DFT results

## InI [Cmcm, #63], -1.6% strain applied along the [010] axis
PBEsol results
remark: doubtful
mh* (harmonic average over directions): 0.185 m_e

## PbCuF6 [P-1, #2], sheared by +2.25% between the [001] and [100] axes
r2SCAN results
magnetization M: 0.12 μB per atom

## HfSSe [P6_3mc, #186]
PBE+D3(BJ) results
E_form: -1.51 eV atom⁻¹

## ZnMgO2 [R-3m, #166], (0001) plane strained biaxially by -1.5%
rigid-ion Morse (force field) results
energy difference ΔE with respect to the unstrained lattice: 5.037 meV per atom
average in-plane normal stress (+ tensile, − compressive): -5.931 GPa

## BaB2ZrO6 [R-3, #148]
WC results
cell volume per atom: 13.0 Å3/atom
lab value: BaB2ZrO6 (R3c): volume 13.07 Å³/atom (diffraction)

## VCuSeTe [Pmm2, #25]
LDA results
electronic DOS in a window of about ±0.4 eV centered on the Fermi energy: 0.963 states/eV per atom
maximum spin magnetic moment on a single atom: 0.001 μ_B

## AgLiCl2 [P4/mmm, #123]
PBE results
calculated band gap: 1.24 eV

## Bi-IV [Cmce, #64], (001) biaxial strain, ε∥ = +1.6%, ε⊥ = 0
PBEsol results
average nearest-neighbor distance: 3.302 angstrom
shortest Bi nearest-neighbour distance: 3.274 angstrom
maximum distance from Bi to its first-shell neighbors: 3.782 angstrom

## TiSi2O6 [C2, #5], (001) plane strained biaxially by -0.75%
PW91 results
calculated band gap: 4.12 eV

## NiPt3Ti4Si8 [Pm, #6]
optB88-vdW results
remark: doubtful: it includes the strain energy of another functional's geometry
E_form: -0.43 eV atom⁻¹

## RuCoSnAl [P4mm], +2% biaxial strain in the (001) plane
PBE results
cell volume per atom: 14.8 Å3/atom

## fcc Al
PBE results
electronic DOS in a window of about ±0.2 eV centered on the Fermi energy: 0.403 states/eV per atom
⟨vF⟩: 15.13 10⁵ m/s

## GdScO3 [P3m1]
r²SCAN+rVV10 results
mh* (harmonic average over directions): 0.972 m_e
maximum spin magnetic moment on a single atom: 6.740 μ_B

## Ti2NiCoO6 [R3, #146], +3.6% strain applied along the [0001] axis
HSE03 results
remark: not the ground state
calculated band gap: 3.31 eV

## Cs2IBr [Fm-3m, #225]
SevenNet-0 (machine-learned potential) results
cell volume per atom: 47.4 Å3/atom

## HfPbO2S [P4/mmm, #123], P = 6 GPa
PBE results
volume change: -4.741 %

## Hf2SrCaO6 [Amm2, #38]
SevenNet-l3i5 (machine-learned potential) results
GH: 86.11 GPa
E_VRH: 216.0 GPa
Poisson's ratio (Voigt–Reuss–Hill average): 0.254
longitudinal sound velocity vl (polycrystalline): 6.081 km s⁻¹
isotropic aggregate VS: 3.491 km s⁻¹
Debye temperature ΘD from the average sound velocity: 483.1 K

## YCl3 [P6_3/m, #176], P = 2 GPa
r2SCAN results
calculated minimum vertical band gap: 4.651 eV

## Zn2SSe [P-4m2, #115]
RPBE results
bulk modulus B: 59 GPa

## LiBiO3 [R-3c], -3% biaxial strain in the (0001) plane, other dimensions held
PBE results
calculated minimum vertical band gap: 0.943 eV
lab value: unstrained LiBiO3 (Pccn): optical gap 1.7 eV (diffuse reflectance)

## ScCu2 [I4/mmm], +1.6% biaxial strain in the (001) plane
PBE results
ε⊥ (normal to the (001) plane): -1.366 %

## fluorite-type SrCl2 [Fm-3m], +1% biaxial strain in the (001) plane
PBEsol results
mh* (harmonic average over directions): 1.003 m_e
energy difference ΔE with respect to the unstrained lattice: 1.348 meV per atom
average in-plane normal stress (+ tensile, − compressive): 0.801 GPa

## CoMnNb2Sb2 [R3m, #160], -3% strain applied along the [11-20] axis
PBE results
lattice parameter along the a axis: 4.240 angstrom
c-axis length: 20.79 angstrom
crystallographic density Dx: 8.536 g/cc
average nearest-neighbor distance: 2.543 angstrom
shortest Nb nearest-neighbour distance: 2.520 angstrom
maximum distance from Nb to its first-shell neighbors: 2.994 angstrom

## NiPtSi2 [Pmn2_1, #31], sheared by +3.38% between the [010] and [100] axes
PBE results
average nearest-neighbor distance: 2.360 angstrom
shortest Pt nearest-neighbour distance: 2.363 angstrom
maximum distance from Pt to its first-shell neighbors: 2.839 angstrom

## AlGaSc2O6 [P-6m2, #187], +0.8% strain applied along the [0001] axis
SevenNet-l3i5 (machine-learned potential) results
energy difference ΔE with respect to the unstrained lattice: 0.393 meV per atom
σ_uniaxial (tensile > 0): 1.443 GPa

## Ga2Al5As5Sb2 [R3m]
GFN1-xTB (tight binding) results
remark: without LO-TO splitting
highest phonon wavenumber at q = 0 (without LO–TO splitting): 357 cm⁻¹

## GaAl2P3 [I-4m2], -1% biaxial strain in the (100) plane
PBEsol results
lowest optical-branch frequency at the BZ center (negative for an imaginary mode): 105.5 cm⁻¹
ε∞ (isotropic average): 9.017
n∞ (orientational average): 3.003

## GeSi7C8 [R3m, #160]
PBEsol results
mh* (harmonic average over directions): 0.650 m_e

## In2Ba3O5F2 [I4/mmm, #139]
PBEsol results
E_form: -2.56 eV atom⁻¹

## Al2NP [P3m1, #156], -1.2% strain applied along the [1-100] axis
PW91 results
energy difference ΔE with respect to the unstrained lattice: 1.034 meV per atom
σ_uniaxial (tensile > 0): -1.720 GPa

## Mo2ZrHfO8 [C222, #21]
PBEsol results
cell volume per atom: 13.4 Å3/atom

## wurtzite GaAs [P63mc]
PBEsol results
GH: 40.99 GPa
E_VRH: 103.1 GPa
relative energy vs. the sphalerite-type polymorph: 11.62 meV per atom
Poisson's ratio (Voigt–Reuss–Hill average): 0.257
calculated Vickers hardness (empirical relation): 6.190 GPa
lab value: GaAs (F-43m): Young's modulus 116 GPa, Poisson's ratio 0.24; GaAs (sphalerite, F-43m): Vickers hardness 7.5 GPa (50 g load); GaAs (zincblende, F-43m): shear modulus 48.8 GPa (isotropic polycrystal average)